First-principles data

Within r2SCAN, CuAs2 in No. 29 (temperature: 300) is found to have a lattice contribution to the thermal conductivity at 300 K, maximized over direction (Boltzmann equation, r2SCAN functional) of 2.26 W m⁻¹ K⁻¹, a κL (avg., isotopically pure, 300 K, r2SCAN-BTE) of 1.96 W m⁻¹ K⁻¹, a proportion of heat-carrying phonon scattering due to four-phonon interactions in an r2SCAN BTE calculation at 300 K of 11.8 %, a Λ50 at 300 K (phonon BTE, r2SCAN) of 40.8 nm, a BTE-calculated LTC along the a axis at 300 K using r2SCAN of 2.19 W m⁻¹ K⁻¹ and a lattice thermal cond. κ_latt ∥ b (T = 300 K, r2SCAN, Boltzmann eq.) of 2.26 W m⁻¹ K⁻¹.
LuScBr4Cl2 in No. 12 (temperature: 300) was studied in r2SCAN+rVV10, where its lattice contribution to the thermal conductivity at 300 K, maximized over direction (Boltzmann equation, r2SCAN functional) equals 4.01 W m⁻¹ K⁻¹, its κL (avg., isotopically pure, 300 K, r2SCAN-BTE) equals 2.00 W m⁻¹ K⁻¹, its proportion of heat-carrying phonon scattering due to four-phonon interactions in an r2SCAN BTE calculation at 300 K equals 15.5 %, its Λ50 at 300 K (phonon BTE, r2SCAN) equals 15.7 nm, its BTE-calculated LTC along the a axis at 300 K using r2SCAN equals 0.71 W m⁻¹ K⁻¹ and its lattice thermal cond. κ_latt ∥ b (T = 300 K, r2SCAN, Boltzmann eq.) equals 4.01 W m⁻¹ K⁻¹.
Within r2SCAN, CdZnTeSe in No. 160 (temperature: 300, grain: 50) is found to have a lattice contribution to the thermal conductivity at 300 K, maximized over direction (Boltzmann equation, r2SCAN functional) of 7.15 W m⁻¹ K⁻¹, a κL (avg., isotopically pure, 300 K, r2SCAN-BTE) of 7.03 W m⁻¹ K⁻¹, a proportion of heat-carrying phonon scattering due to four-phonon interactions in an r2SCAN BTE calculation at 300 K of 18.5 %, a Λ50 at 300 K (phonon BTE, r2SCAN) of 108.7 nm, a BTE-calculated LTC along the a axis at 300 K using r2SCAN of 7.15 W m⁻¹ K⁻¹ and a lattice thermal cond. κ_latt ∥ b (T = 300 K, r2SCAN, Boltzmann eq.) of 7.15 W m⁻¹ K⁻¹.
RbAuAl2Te4 in No. 1 was studied in r2SCAN, where its lattice contribution to the thermal conductivity at 300 K, maximized over direction (Boltzmann equation, r2SCAN functional) equals 0.32 W m⁻¹ K⁻¹.
ordered Hg0.25Cd0.75Se in No. 31 (temperature: 300) was studied in r2SCAN+rVV10, where its lattice contribution to the thermal conductivity at 300 K, maximized over direction (Boltzmann equation, r2SCAN functional) equals 1.23 W m⁻¹ K⁻¹, its κL (avg., isotopically pure, 300 K, r2SCAN-BTE) equals 1.10 W m⁻¹ K⁻¹, its r2SCAN+rVV10 four-phonon scattering fraction for heat-carrying modes at 300 K equals 35 %, its Λ50 at 300 K (phonon BTE, r2SCAN) equals 13.3 nm, its BTE-calculated LTC along the a axis at 300 K using r2SCAN equals 1.11 W m⁻¹ K⁻¹ and its lattice thermal cond. κ_latt ∥ b (T = 300 K, r2SCAN, Boltzmann eq.) equals 0.94 W m⁻¹ K⁻¹.
Within r2SCAN+rVV10, AuSbTe in C2/c (temperature: 300) is found to have a lattice contribution to the thermal conductivity at 300 K, maximized over direction (Boltzmann equation, r2SCAN functional) of 3.27 W m⁻¹ K⁻¹, a κL (avg., isotopically pure, 300 K, r2SCAN-BTE) of 2.37 W m⁻¹ K⁻¹, a proportion of heat-carrying phonon scattering due to four-phonon interactions in an r2SCAN BTE calculation at 300 K of 12.4 %, a Λ50 at 300 K (phonon BTE, r2SCAN) of 37.6 nm, a BTE-calculated LTC along the a axis at 300 K using r2SCAN of 2.72 W m⁻¹ K⁻¹ and a lattice thermal cond. κ_latt ∥ b (T = 300 K, r2SCAN, Boltzmann eq.) of 1.29 W m⁻¹ K⁻¹.
Ge3SiO8 in P3221 was studied in r2SCAN, where its lattice contribution to the thermal conductivity at 300 K, maximized over direction (Boltzmann equation, r2SCAN functional) equals 8.57 W m⁻¹ K⁻¹.
Within r2SCAN, LaMnSbO in No. 129 (temperature: 300) (remark: without scattering by spins) is found to have a lattice contribution to the thermal conductivity at 300 K, maximized over direction (Boltzmann equation, r2SCAN functional) of 7.59 W m⁻¹ K⁻¹, a κL (avg., isotopically pure, 300 K, r2SCAN-BTE) of 6.26 W m⁻¹ K⁻¹, a BTE-calculated LTC along the a axis at 300 K using r2SCAN of 7.59 W m⁻¹ K⁻¹, a lattice thermal cond. κ_latt ∥ b (T = 300 K, r2SCAN, Boltzmann eq.) of 7.59 W m⁻¹ K⁻¹ and a c-axis lattice thermal conductivity at 300 K from the Boltzmann transport equation with r2SCAN of 3.56 W m⁻¹ K⁻¹.
Ge2SiAs in R-3m (temperature: 300) was studied in r2SCAN+D4, where its lattice contribution to the thermal conductivity at 300 K, maximized over direction (Boltzmann equation, r2SCAN functional) equals 49.04 W m⁻¹ K⁻¹, its κL (avg., isotopically pure, 300 K, r2SCAN-BTE) equals 39.72 W m⁻¹ K⁻¹, its proportion of heat-carrying phonon scattering due to four-phonon interactions in an r2SCAN BTE calculation at 300 K equals 9.5 %, its Λ50 at 300 K (phonon BTE, r2SCAN) equals 163.0 nm, its BTE-calculated LTC along the a axis at 300 K using r2SCAN equals 49.04 W m⁻¹ K⁻¹ and its lattice thermal cond. κ_latt ∥ b (T = 300 K, r2SCAN, Boltzmann eq.) equals 49.04 W m⁻¹ K⁻¹.
Within r2SCAN, AlAsO4 in No. 63 is found to have a lattice contribution to the thermal conductivity at 300 K, maximized over direction (Boltzmann equation, r2SCAN functional) of 22.02 W m⁻¹ K⁻¹.
CsAgIn2Te4 in No. 152 was studied in r2SCAN, where its lattice contribution to the thermal conductivity at 300 K, maximized over direction (Boltzmann equation, r2SCAN functional) equals 0.57 W m⁻¹ K⁻¹.
Within r2SCAN, Mg2SeS in P-4m2 (temperature: 300) is found to have a lattice contribution to the thermal conductivity at 300 K, maximized over direction (Boltzmann equation, r2SCAN functional) of 22.41 W m⁻¹ K⁻¹, a κL (avg., isotopically pure, 300 K, r2SCAN-BTE) of 22.35 W m⁻¹ K⁻¹, a proportion of heat-carrying phonon scattering due to four-phonon interactions in an r2SCAN BTE calculation at 300 K of 10.6 %, a Λ50 at 300 K (phonon BTE, r2SCAN) of 105.0 nm, a BTE-calculated LTC along the a axis at 300 K using r2SCAN of 22.41 W m⁻¹ K⁻¹ and a lattice thermal cond. κ_latt ∥ b (T = 300 K, r2SCAN, Boltzmann eq.) of 22.41 W m⁻¹ K⁻¹.
YBiTe3 in No. 70 (temperature: 300) was studied in r2SCAN, where its lattice contribution to the thermal conductivity at 300 K, maximized over direction (Boltzmann equation, r2SCAN functional) equals 1.57 W m⁻¹ K⁻¹, its κL (avg., isotopically pure, 300 K, r2SCAN-BTE) equals 1.30 W m⁻¹ K⁻¹, its proportion of heat-carrying phonon scattering due to four-phonon interactions in an r2SCAN BTE calculation at 300 K equals 9.2 %, its Λ50 at 300 K (phonon BTE, r2SCAN) equals 55.1 nm, its BTE-calculated LTC along the a axis at 300 K using r2SCAN equals 1.27 W m⁻¹ K⁻¹ and its lattice thermal cond. κ_latt ∥ b (T = 300 K, r2SCAN, Boltzmann eq.) equals 1.57 W m⁻¹ K⁻¹.
In the lab, GeO2 (P42/mnm) shows a thermal conductivity of 52.9 W/(m K) (film, 1100 nm, along c, 300 K, time-domain thermoreflectance). GeO2 in No. 141 (temperature: 300, grain: 20) was studied in r2SCAN, where its lattice contribution to the thermal conductivity at 300 K, maximized over direction (Boltzmann equation, r2SCAN functional) equals 38.37 W m⁻¹ K⁻¹, its κL (avg., isotopically pure, 300 K, r2SCAN-BTE) equals 37.77 W m⁻¹ K⁻¹, its proportion of heat-carrying phonon scattering due to four-phonon interactions in an r2SCAN BTE calculation at 300 K equals 3.6 %, its Λ50 at 300 K (phonon BTE, r2SCAN) equals 94.2 nm, its BTE-calculated LTC along the a axis at 300 K using r2SCAN equals 38.37 W m⁻¹ K⁻¹ and its lattice thermal cond. κ_latt ∥ b (T = 300 K, r2SCAN, Boltzmann eq.) equals 38.37 W m⁻¹ K⁻¹.
Within r2SCAN, Be2B2O5 in No. 8 (temperature: 300) is found to have a lattice contribution to the thermal conductivity at 300 K, maximized over direction (Boltzmann equation, r2SCAN functional) of 178.11 W m⁻¹ K⁻¹, a κL (avg., isotopically pure, 300 K, r2SCAN-BTE) of 107.98 W m⁻¹ K⁻¹, a proportion of heat-carrying phonon scattering due to four-phonon interactions in an r2SCAN BTE calculation at 300 K of 2.0 %, a Λ50 at 300 K (phonon BTE, r2SCAN) of 121.7 nm, a BTE-calculated LTC along the a axis at 300 K using r2SCAN of 78.14 W m⁻¹ K⁻¹ and a lattice thermal cond. κ_latt ∥ b (T = 300 K, r2SCAN, Boltzmann eq.) of 178.11 W m⁻¹ K⁻¹.
Within r2SCAN+rVV10, 2H-WSeS (temperature: 300) is found to have a lattice contribution to the thermal conductivity at 300 K, maximized over direction (Boltzmann equation, r2SCAN functional) of 87.58 W m⁻¹ K⁻¹, a κL (avg., isotopically pure, 300 K, r2SCAN-BTE) of 64.06 W m⁻¹ K⁻¹, a proportion of heat-carrying phonon scattering due to four-phonon interactions in an r2SCAN BTE calculation at 300 K of 2.3 %, a Λ50 at 300 K (phonon BTE, r2SCAN) of 225.4 nm, a BTE-calculated LTC along the a axis at 300 K using r2SCAN of 87.58 W m⁻¹ K⁻¹ and a lattice thermal cond. κ_latt ∥ b (T = 300 K, r2SCAN, Boltzmann eq.) of 87.58 W m⁻¹ K⁻¹.